With PET-OMAD-S (machine-learned potential), we obtain for LiO8 (space group C2) (-0.8% biaxial strain in the (001) plane) a mean atomic volume of 10.6 A^3/atom.
With vdW-DF-cx, we obtain for orthorhombic K2 Li1 Na1 S1 Se1 (space group Pmm2, #25) a mean atomic volume of 25.5 A^3/atom.
With PET-OMAD-S (machine-learned potential), we obtain for cubic S4 Sc3 Y1 (space group Pm-3m, #221) a mean atomic volume of 18.0 A^3/atom.
With vdW-DF3-opt2, we obtain for tetragonal Ga1 Mg1 Pd2 Sr1 (space group I-4m2, #119) a mean atomic volume of 20.7 A^3/atom.
Calculations on monoclinic Al1 Bi1 S2 (space group C2/c, #15) with MACE-MPA-0 (machine-learned potential) yield a mean atomic volume of 22.3 A^3/atom.
Calculations on rhombohedral As2 Be1 K3 Rb1 (space group R3m, #160) with DFT-PBEsol yield a mean atomic volume of 34.4 A^3/atom.
Calculations on GeSi3C6 (space group Cm) (at 10 GPa) with PET-OMat-S (machine-learned potential) yield a mean atomic volume of 9.5 A^3/atom.
With rVV10, we obtain for tetragonal Au2 Br1 I1 (space group P-42_1m, #113) (-1% uniaxial strain along [110]) a mean atomic volume of 30.4 A^3/atom.
With DFT-HSE06, we obtain for tetragonal Ge7 Si1 (space group P-4m2, #115) (-3% uniaxial strain along [110]) a mean atomic volume of 22.2 A^3/atom.
Calculations on SrZn2Cl5F (space group Cm) with SevenNet-0+D3(BJ) (machine-learned potential) yield a mean atomic volume of 26.4 A^3/atom.
Calculations on rhombohedral Hf1 O3 Sr1 (space group R-3, #148) with DFT-r2SCAN yield a mean atomic volume of 14.8 A^3/atom.
Calculations on WSi5C6 (space group P3m1) with DFT-r2SCAN yield a mean atomic volume of 10.8 A^3/atom.
Calculations on monoclinic Cd1 Mg1 S2 Se1 Sn1 (space group Cm, #8) with DFT-r2SCAN yield a mean atomic volume of 21.9 A^3/atom.
Calculations on rhombohedral Co3 Ge1 Pt1 Si3 (space group R3, #146) with DFT-PBEsol yield a mean atomic volume of 11.8 A^3/atom.
Calculations on cubic Mn1 Si1 (space group Pm-3m, #221) with DFT-PBEsol yield a mean atomic volume of 10.6 A^3/atom. Experiment gives Mn1 Si1 (P213) a volume of 11.82 Å³/atom (diffraction).
Calculations on TiNbVW (space group F-43m) (at 4.5 GPa) with OFR2 yield a mean atomic volume of 15.3 A^3/atom.